DFT results

At the MN15-L level, rhombohedral CaCd2Zn2Se5 (R3m, rhombohedral) shows a calculated band gap of 1.38 eV.
At the GGA-PBEsol level, tetragonal ZrVBi (I4/mmm, tetragonal) shows a calculated band gap of 0.00 eV.
According to HSE06, HgPb2ZnTe4 (C2/m) (remark: doubtful) has a calculated band gap of 0.33 eV.
At the HSE06 level, orthorhombic ordered Cd0.5Hg0.25Zn0.25Te (Amm2, orthorhombic) shows a calculated band gap of 1.10 eV.
At the HSE06+D3(BJ) level, monoclinic ordered LaSe0.5S0.5At (Cm, monoclinic) shows a calculated band gap of 2.99 eV.
According to HSE06, Cu7Ga (Fm-3m) has a calculated band gap of 0.00 eV.
At the r²SCAN level, orthorhombic ordered Hf1.5Zr0.5N (Amm2, orthorhombic) (on the lattice of ZrTi3N2) shows a calculated band gap of 0.00 eV.
At the DD-RSH-CAM level, tetragonal GaAl2BN4 (I-4, tetragonal) shows a calculated band gap of 5.00 eV.
According to evGW0@r2SCAN, trigonal MoCdInF6 (P312, trigonal) has a calculated band gap of 4.30 eV.
According to rMS-RPBEl, tetragonal Ag2InBS4 (I-4, tetragonal) (+3% biaxial strain in the (001) plane, other dimensions held) has a calculated band gap of 1.14 eV.
At the AK13 level, monoclinic Ag2SiTe3 (C2/c, monoclinic) shows a calculated band gap of 0.42 eV.
According to evGW0@PBEsol, wurtzite MgSe (+1.2% biaxial strain in the (10-10) plane) has a calculated band gap of 4.21 eV. When unstrained MgSe (zinc blende, F-43m) is measured, the band gap is 4.05 eV (300 K).
According to HSE06, YAuSe2 (R-3m) has a calculated band gap of 2.44 eV.
At the HSE06 level, tetragonal ordered AlP0.2Sb0.8 (I-4, tetragonal) (-2.4% biaxial strain in the (001) plane) shows a calculated band gap of 1.58 eV.
According to r2SCAN+rVV10, monoclinic InAsS (P21/m, monoclinic) has a calculated band gap of 0.00 eV.
According to HSEsol, cubic Pd3In (Pm-3m, cubic) (+1.6% uniaxial strain along [110]) has a calculated band gap of 0.00 eV.
At the LDA level, hexagonal CuPd (P-6m2, hexagonal) shows a calculated band gap of 0.00 eV. As measured, CuPd (Pm-3m) has a band gap of 0 eV (metallic, no gap).
At the HSE06 level, monoclinic Cu2ZnSnSeSTe2 (Cm, monoclinic) (remark: doubtful) shows a calculated band gap of 0.46 eV.
At the GGA-PBEsol level, tetragonal ordered ZrIn0.5Al0.5 (P4/mmm, tetragonal) (-0.5% biaxial strain in the (100) plane) shows a calculated band gap of 0.00 eV.
According to GGA-PBEsol, tetragonal ordered Mg0.5Zn0.5Se0.5S0.5 (I41md, tetragonal) has a calculated band gap of 0.56 eV.
According to HSE06+D3(BJ), trigonal Sn2GeS3Se3 (P3m1, trigonal) has a calculated band gap of 0.92 eV.
At the WC level, hexagonal CsZnP (P63/mmc, hexagonal) shows a calculated band gap of 0.38 eV.
At the HSE06 level, monoclinic Na4H2O2BrCl (Pm, monoclinic) shows a calculated band gap of 5.04 eV.
At the r²SCAN level, Hg4Zn3Se2Te5 (R3m) (+2.4% biaxial strain in the (11-20) plane, other dimensions held) shows a calculated band gap of 0.00 eV.